First-principles data

We ran DFT (r2SCAN) on orthorhombic Al1 As2 In3 Sb2 in No. 35 and found that its mean atomic volume is 30.2 Å3/atom.
We ran SCAN on hexagonal Na<sub>3</sub>P in No. 194 and found that its mean atomic volume is 22.9 Å3/atom. As measured, it has a volume of 23.32 Å³/atom (165 K, diffraction).
When Ga3AlN4 in P-43m is calculated with GFN1-xTB (tight binding), the mean atomic volume is 12.8 Å3/atom.
We ran DFT (LDA) on rhombohedral As1 Cd1 Sc1 Se1 in No. 160 and found that its mean atomic volume is 26.8 Å3/atom.
When rhombohedral Be1 Cd2 Hg1 S4 in No. 160 is calculated with SevenNet-l3i5 (machine-learned potential), the mean atomic volume is 23.4 Å3/atom.
When monoclinic Hf1 Se4 Sn2 Te2 in No. 12 is calculated with HSE06+D3(BJ) (remark: doubtful: it relaxed to a cell whose proportions differ from the given one's by over 8%), the mean atomic volume is 26.1 Å3/atom.
When orthorhombic C4 Hf3 Nb1 in No. 47 is calculated with PET-OMAD-S (machine-learned potential), the mean atomic volume is 11.9 Å3/atom.
We ran DFT (LDA) on orthorhombic Be4 Cd1 S2 Se3 in No. 44 (+3% axial strain in the [010] direction) and found that its mean atomic volume is 17.5 Å3/atom.
We ran SevenNet-0 (machine-learned potential) on trigonal N6 Nb1 Ti1 Zr4 in No. 156 and found that its mean atomic volume is 11.7 Å3/atom.
We ran MACE-MPA-0 (machine-learned potential) on monoclinic Mn4 S1 Se1 Te3 Zn1 in No. 8 (remark: not the ground state) and found that its mean atomic volume is 28.7 Å3/atom.
When fluorite-type LaH<sub>2</sub> in No. 225 (biaxially strained by +1% in the (110) plane) is calculated with PET-OMat-S (machine-learned potential), the mean atomic volume is 15.3 Å3/atom. In the lab, unstrained LaH2 (Fm-3m) shows a volume of 15.17 Å³/atom (diffraction).
We ran DFT (r2SCAN) on tetragonal Al3 C2 Ga1 La2 Mn4 in No. 107 and found that its mean atomic volume is 16.3 Å3/atom.